Computed values

| compound | symmetry | system | experiment | functional | remark | calculated band gap [eV] |
|---|---|---|---|---|---|---|
| CrIr2 | Cmcm | (001) surface, 10.6 Å film | - | HSE12 | - | 0.0 |
| (101̄0)-oriented RhCrAs surface | P6̄2m, hexagonal | 16.6 Å thin film | bulk RhCrAs (P-62m): band gap 0 eV (a metal, no gap) | AM05 | not the ground state | 0.0 |